Cs2Ga6Ge3S14 (P-3m1, No. 164) | HSE06 | calculated band gap 2.4 eV
Rb2CeUN4 (P2/m, No. 10) | r2SCAN | calculated band gap 1.2 eV
CsOsC3O3Cl3 (P2_1/c, No. 14) | HSE06 | calculated band gap 5.1 eV
platinum dinitrate (P2_1/c, No. 14) | r2SCAN+rVV10 | calculated band gap 2.4 eV
CuSc6S5 (C2/m) | r2SCAN | calculated band gap 0.0 eV
NaYbCu2F8 (I422) | HSE06 | calculated band gap 5.2 eV
CoMo2S4 (C2/c, No. 15) | HSE06 | calculated band gap 1.0 eV
Sr2CaO3 (Fddd, No. 70) | HSE06 | calculated band gap 4.9 eV
SrGaF5 (P2_12_12_1, No. 19) | HSE06 | calculated band gap 8.4 eV
CaCrZr2N4 (Cmcm, No. 63) | HSE06 | calculated band gap 0.0 eV
PbBi2Po2S2 (R-3m, No. 166) | HSE06 | calculated band gap 0.5 eV
olivine-type Ca2SiSe4 | HSE06 | calculated band gap 3.5 eV
InGeS3 (C2/m) | HSE06 | calculated band gap 1.4 eV
CdNiGe2O6 (C2/c, No. 15) | HSE06 | calculated band gap 3.3 eV
LaAlF6 (Fm-3m, No. 225) | HSE06 | calculated band gap 9.3 eV
La3EuHf4O14 (R-3m, No. 166) | HSE06 | calculated band gap 2.9 eV
Ra2SrPoO6 (R-3, No. 148) | HSE06 | calculated band gap 3.3 eV
CsNiPaTe3 (P2_1/m, No. 11) | HSE06 | calculated band gap 0.8 eV
Co2Mn3Ti(PO4)6 (P1, No. 1) | HSE06 | calculated band gap 2.1 eV
rubidium tellurite (P-3, No. 147) | HSE06 | calculated band gap 4.8 eV
C3H11N11O3 (P-1, No. 2) | HSE06 | calculated band gap 4.3 eV
ordered Mg0.75Cd0.25O (Cmmm, No. 65) | GW (G₀W₀@r2SCAN) | calculated band gap 4.9 eV
bismuth nickelate (R3, No. 146) | HSE06 | calculated band gap 0.2 eV; vs experimental value: BiNiO3 (triclinic distorted perovskite, P-1): band gap = 1.1 eV (powder, soft X-ray emission and absorption)
Ce(AsO4)F (Pnma, No. 62) | r2SCAN | calculated band gap 1.9 eV